Simulation summary

With r²SCAN+rVV10, we obtain for the (011) surface of Tl4In2Se5 [Pna21] (remark: perhaps lowered by a distortion) a surface energy of 0.33 J/m2. With DFT (r2SCAN), we obtain for WFe5Si2 [P-4m2] a net magnetization of 1.41 μB/atom. With r²SCAN+U+rVV10, we obtain for Cu3SnO4 [C2/m] a rigidity modulus of 36 GPa and a tensile modulus of 98 GPa. With r²SCAN+U, we obtain for Cu2FeAlO5 [P-1] a largest site-resolved magnetic moment of 3.87 μ_B, a magnetic polarization J of 0.00 T and an energetic preference for ferromagnetism over the lowest-lying alternative ordering of -110 meV per magnetic atom. With r²SCAN+U, we obtain for In2MoO5 [Immm] a net magnetization of 0.00 μB/atom. Calculations on BiInNbTe5 [P-1] with r²SCAN+rVV10 (remark: the magnetic order is undecided) yield a net magnetization of 0.11 μB/atom. With r²SCAN+rVV10, we obtain for MgZnBeS3 [Pca21] a computed band gap Eg of 4.03 eV. With r²SCAN+rVV10, we obtain for Cu3PdSbSe5 [P21/m] a density of 6.34 g/cc, a formation energy with respect to competing phases of 59 meV atom⁻¹ and an energy of cohesion of 3.53 eV atom⁻¹. Experiment gives WB (I41/amd) a volume of 10.27 Å³/atom (diffraction). With DFT (r2SCAN), we obtain for α-WB [I41/amd] a V/N of 10.3 Å³ per atom. With DFT (r2SCAN), we obtain for the (101) surface of PrNiGe3 [Cmmm] (treated as non-magnetic) a surface energy of 1.21 J/m2. Calculations on Cr4Si3 [C2/m] with DFT (r2SCAN) yield a net magnetization of 0.39 μB/atom. Calculations on Zn2MoSiN4 [P1] with DFT (r2SCAN) yield a formation enthalpy of -0.53 eV atom⁻¹. With DFT (r2SCAN), we obtain for TiTa3C [P21/m] a density of 13.06 g/cc, a formation energy with respect to competing phases of 42 meV atom⁻¹ and an electronic DOS g(EF) of 0.79 per eV per atom. With DFT (r2SCAN), we obtain for the (001) surface of FeCo4SiB2 [I4/mcm] a surface energy of 2.18 J/m2. Calculations on La4GdO7 [R-3m] with DFT (r2SCAN) yield a formation enthalpy of -3.49 eV atom⁻¹. With r²SCAN+rVV10, we obtain for the (01-11) surface of La2O2Se [P-3m1] an ionization energy of 4.71 eV.